With PET-OMat-S (machine-learned potential), we obtain for SrTiO3 (Amm2) an atomic volume of 12 Å³/atom. As measured, SrTiO3 (Pm-3m) has a volume of 11.85 Å³/atom (diffraction).
Calculations on Al5Co2Ta (I4/mmm) (at 6 GPa) with EAM (force field) (remark: doubtful: it relaxed to a cell whose proportions differ from the given one's by over 8%) yield an atomic volume of 14 Å³/atom.
Calculations on ZnMgC (P4_2/mmc) with PBEsol yield an atomic volume of 12 Å³/atom.
With r²SCAN+D3(BJ), we obtain for Sn3TaS5Te3 (P3m1) an atomic volume of 25 Å³/atom.
Calculations on In2Cu3 (Fddd) with PBEsol yield an atomic volume of 16 Å³/atom.
With HISS, we obtain for SnCd6SiNF (F-43m) an atomic volume of 20 Å³/atom.
Calculations on Zn2MgS3 (I-4m2) with SevenNet-l3i5 (machine-learned potential) yield an atomic volume of 21 Å³/atom.
Calculations on Ir6RhMn (Fmmm) with MACE-MPA-0 (machine-learned potential) yield an atomic volume of 14 Å³/atom.